monoclinic TiPtNi<sub>2</sub>Si<sub>4</sub> in Pm, No. 6
functional: PBEsol
formation energy from the elements: -0.50 eV atom⁻¹

orthorhombic LuVAg in Fmm2, No. 42
functional: PBE
remark: doubtful: it includes the strain energy of another functional's geometry
formation energy from the elements: 0.18 eV atom⁻¹

monoclinic In<sub>10</sub>GaSn in C2, No. 5
functional: r2SCAN
remark: doubtful: it includes the strain energy of another functional's geometry
formation energy from the elements: 0.06 eV atom⁻¹

rhombohedral TlGaSeTe in R3m, No. 160
functional: r2SCAN+D4
remark: doubtful: it includes the strain energy of another functional's geometry
formation energy from the elements: -0.29 eV atom⁻¹

hexagonal SnAl in P6<sub>3</sub>/mmc, No. 194
functional: WC
formation energy from the elements: 0.29 eV atom⁻¹

trigonal TiTaNbC<sub>3</sub> in P-3m1, No. 164, P-3m1 chemical order, 33% hetero-pairs
functional: PBE
remark: doubtful: it includes the strain energy of another functional's geometry
formation energy from the elements: -0.75 eV atom⁻¹

hexagonal KHfAsCl<sub>2</sub> in P-6m2, No. 187
functional: PBE
formation energy from the elements: -1.34 eV atom⁻¹

BaCr2Mo2O11 in R-3m
functional: PBE+U
formation energy from the elements: -2.12 eV atom⁻¹

rhombohedral Bi<sub>2</sub>O<sub>2</sub>Te in R-3m, No. 166
functional: SevenNet-0 (machine-learned potential)
remark: doubtful: it includes the strain energy of another functional's geometry
formation energy from the elements: -0.66 eV atom⁻¹

hexagonal Na<sub>2</sub>InSn in P6<sub>3</sub>/mmc, No. 194
functional: MACE-MPA-0 (machine-learned potential)
formation energy from the elements: -0.14 eV atom⁻¹

B2 RuTi
functional: PBEsol
formation energy from the elements: -0.75 eV atom⁻¹
experiment: formation enthalpy = -154 kJ/mol, or -0.7981 eV/atom (calorimetry)

rhombohedral AsSbSeTe<sub>2</sub> in R3m, No. 160
functional: LDA
formation energy from the elements: -0.12 eV atom⁻¹

YInAlN3 in P21
functional: PBEsol
formation energy from the elements: -1.04 eV atom⁻¹

cubic PbCaZrSnO<sub>6</sub> in F-43m, No. 216
functional: SevenNet-0 (machine-learned potential)
formation energy from the elements: -2.28 eV atom⁻¹

trigonal ordered Sc<sub>0.5</sub>Al<sub>0.5</sub>N in P3m1, No. 156
functional: optB86b-vdW
remark: doubtful: it includes the strain energy of another functional's geometry
formation energy from the elements: -1.63 eV atom⁻¹

tetragonal MnNi<sub>3</sub>Al<sub>2</sub> in I4/mmm, No. 139, I4/mmm chemical order, 56% hetero-pairs
functional: MACE-MPA-0 (machine-learned potential)
formation energy from the elements: -0.48 eV atom⁻¹